Simulation summary

Compound & Space group & Case & Functional & Remark & Result & observed \\
\hline
HgSbP & R3m & lattice fixed to that of HgAsP & HSE06 hybrid DFT & doubtful: it relaxed to a cell whose proportions differ from the given one's by over 8% & computed energy band gap 0.84 eV & - \\
AlB2-type NbB$_{2}$ & - & under biaxial strain of +3.6% in the (10$\bar{1}$0) plane, other dimensions fixed & DFT-LDA & - & electronic density of states near the Fermi level (within about 0.2 eV) 0.373 states/eV per atom; Fermi velocity averaged over the Fermi surface 7.628 10⁵ m/s; E$_{strain}$ 51.18 meV/atom; ⟨σ$_{∥}$⟩ (tension positive) 23.26 GPa & - \\
Mg2CdZn4O7 & R3m & -4.5% uniaxial strain along [0001] & MACE-MPA-0 (machine-learned potential) & - & volume per atom 12.7 Å3/atom & - \\
36H-SiC & P3m1 & -0.5% biaxial strain in the (0001) plane & DFT (PBEsol) & without LO-TO splitting & highest-frequency Γ mode without LO–TO splitting 954 cm^-1 & unstrained SiC (3C (zinc blende), F-43m): highest zone-centre phonon 797.5 cm⁻¹ (292 K, FTIR reflectance) \\
Ca$_{3}$Ir$_{2}$O$_{6}$ & R$\bar{3}$c & - & HSE06 hybrid DFT & - & computed lowest direct band-gap energy E$_{dir}$ 2.740 eV & - \\
WNi$_{5}$PtCu$_{5}$ & Cm & under 5 GPa pressure & r2SCAN meta-GGA & - & a 10.95 Å; lattice parameter b 3.638 Å; cell length c 6.914 Å; volumetric mass density 11.94 g/cm³; average nearest-neighbor distance 2.464 Å; minimum first-shell coordination distance d$_{min}$ of Pt 2.539 Å & - \\
ZrVNbSb & I4/mmm & - & DFT (PBEsol) & - & electronic density of states near the Fermi level (within about 0.2 eV) 0.844 states/eV per atom; shear modulus (VRH average) 47.53 GPa; E$_{Hill}$ 128.2 GPa; elastic tensor component C$_{11}$ 237.9 GPa; elastic tensor component C$_{12}$ 92.15 GPa; elastic tensor component C$_{13}$ 91.33 GPa & - \\
Lu$_{3}$PdNi$_{2}$ & P4/mmm & - & DFT (PBEsol) & without LO-TO splitting & highest-frequency Γ mode without LO–TO splitting 146 cm^-1 & - \\
Y$_{5}$BSe$_{4}$ & I4/m & - & MACE-MPA-0 (machine-learned potential) & - & heat of formation -1.56 eV atom⁻¹ & - \\
Lu2CuO4 & I4/mmm & - & MACE-MPA-0 (machine-learned potential) & - & shear modulus (VRH average) 54.80 GPa; E$_{Hill}$ 147.6 GPa; elastic tensor component C$_{11}$ 305.4 GPa; elastic tensor component C$_{12}$ 166.2 GPa; elastic tensor component C$_{13}$ 58.26 GPa; elastic tensor component C$_{33}$ 284.8 GPa & - \\
nickeline (NiAs) & P6$_{3}$/mmc & +1.5% (10$\bar{1}$0) biaxial strain & PET-OMat-S (machine-learned potential) & without LO-TO splitting & highest-frequency Γ mode without LO–TO splitting 251 cm^-1 & - \\
VNi$_{2}$Al & P4/mmm & -1% (001) biaxial strain & DFT (PBEsol) & - & lowest Γ-point phonon frequency excluding acoustic modes (imaginary reported as negative) 166.0 cm^-1 & - \\
C18H16N4O2 & P-1 & at 2 GPa & r2SCAN+D3(BJ) & doubtful & effective mass of electrons 5.73 m₀ & - \\
Ru2CoNiAl4 & P4mm & - & HSE06 hybrid DFT & - & heat of formation -0.73 eV atom⁻¹ & - \\
TiHf$_{2}$TaSi$_{4}$ & Pmmm & +0.75% strain applied along the [100] axis & r2SCAN meta-GGA & - & d$_{max}$ from Hf to its first coordination shell 3.036 Å; mean strain normal to the load axis -0.217 % & - \\
CoGe & P63/mmc & started as P63/mmc & RPA@r2SCAN & - & heat of formation -0.05 eV atom⁻¹ & - \\
CaMnF$_{6}$ & C2/m & - & r2SCAN meta-GGA & - & magnetic moment per atom 0.38 μ_B/atom & - \\
Hg$_{2}$Be$_{2}$SeTe$_{3}$ & P3m1 & - & r2SCAN meta-GGA & - & heat of formation -0.26 eV atom⁻¹ & - \\
Eu3SnSeTe3 & R3m & - & MACE-MPA-0 (machine-learned potential) & - & elastic tensor component C$_{44}$ 32.25 GPa; Poisson's ratio (Voigt–Reuss–Hill average) 0.258; polycrystalline longitudinal elastic wave velocity v$_{l}$ 3.287 km/s; v$_{t}$ (polycrystal) 1.876 km/s; Debye temperature from elastic constants 192.8 K & - \\
Cd$_{2}$SiTe$_{4}$ & I$\bar{4}$2m & - & AM05 & - & effective mass of electrons 0.17 m₀ & - \\
TaRh & P2$_{1}$/m & - & r2SCAN meta-GGA & - & K$_{0}$ 244 GPa & - \\
Mo$_{2}$Al$_{3}$ & I4/mmm & +2.4% (001) biaxial strain & r2SCAN meta-GGA & - & electronic density of states near the Fermi level (within about 0.2 eV) 0.446 states/eV per atom; E$_{strain}$ 12.45 meV/atom; ⟨σ$_{∥}$⟩ (tension positive) 5.657 GPa & - \\
VMo$_{2}$Se$_{2}$Te$_{4}$ & P3m1 & - & DFT (PBEsol) & - & highest spin moment of any atom 1.377 μ_B & - \\
MnFe$_{2}$Pt$_{9}$ & P4/mmm & - & HSE03 & not the ground state & computed energy band gap 0.00 eV & - \\
CdAuGa & Pnma & - & SevenNet-l3i5 (machine-learned potential) & without LO-TO splitting & highest-frequency Γ mode without LO–TO splitting 140 cm^-1 & - \\
Ca4Mg2As2BiSb & Cm & - & HSE06 hybrid DFT & - & computed lowest direct band-gap energy E$_{dir}$ 1.654 eV & - \\
PbHfO$_{3}$ & Amm2 & - & r2SCAN meta-GGA & - & computed lowest direct band-gap energy E$_{dir}$ 3.329 eV & PbHfO3 (perovskite, Pbam): band gap 3.4 eV (optical measurement) \\
Nb$_{4}$Ir$_{3}$Rh & Pmmm & - & r2SCAN+rVV10 & - & electronic density of states near the Fermi level (within about 0.2 eV) 0.774 states/eV per atom & - \\
TiSn$_{3}$S$_{6}$Te$_{2}$ & P3m1 & - & DFT-LDA & doubtful: it includes the strain energy of another functional's geometry & heat of formation -0.66 eV atom⁻¹ & - \\
hawleyite (CdS) & - & strained +0.75% in shear between [110] and [001] & DD-RSH-CAM & - & computed lowest direct band-gap energy E$_{dir}$ 2.583 eV & unstrained CdS (zincblende, F-43m): band gap 2.4 eV (300 K, direct) \\
BaTl$_{2}$Se$_{2}$O$_{8}$ & R$\bar{3}$m & - & r2SCAN meta-GGA & doubtful: two programs disagree under PBEsol & hole effective mass (harmonic mean over directions) 2.517 m₀ & - \\
MgSnO$_{3}$ & P4mm & lattice fixed to that of MgTiO$_{3}$ & DFT-LDA & - & computed energy band gap 1.67 eV & MgSnO3 (phase not stated): optical gap 3.38 eV (film, direct allowed, spray-deposited from 1:1 Mg:Sn solution, annealed at 500 C, Tauc plot) \\